Within DFT (PBE), a neutral Pd-site vacancy (next to 4 Se and 2 Te) in Pd2TeSe3 (space group Pc) (24-atom host supercell) is found to have a density of states N(E) averaged over approximately E_F ± 0.4 eV of 0.581 states/eV per atom. Within DFT (PBEsol), β-silicon carbide is found to have a Voigt–Reuss–Hill shear modulus of 185.4 GPa, a polycrystalline Young's modulus (Hill) of 435.4 GPa, a polycrystalline Poisson's ratio ν (Hill average) of 0.174, a longitudinal sound velocity v_l (polycrystalline) of 12.11 km/s, a S-wave velocity of the polycrystalline material of 7.609 km/s and a θ_D^el of 1143 K. Experiment gives it a shear modulus of 192 GPa (zinc blende (3C, beta), quoted earlier experiment), a Young's modulus of 450 GPa (polycrystal, CVD, average of commercial grades), a Poisson's ratio of 0.19 (β), a longitudinal speed of sound of 11.2 km/s (cubic) and a Debye temperature of 1200 K (3C, 300 K). Experiment gives SiC (phase not stated) a transverse speed of sound of 7.27 km/s. Within DFT (PBEsol), a neutral O vacancy (6-fold site) in BaPbZr2O6 (space group Amm2) (30-atom cell, from the pure elements) is found to have a ΔE_f of 6.36 eV. A neutral S vacancy (next to 1 Nb and 2 W) in a sheet of NbW2S6 (27-atom cell, from the pure elements) was studied in DFT (r2SCAN), where its ΔE_f equals 3.17 eV.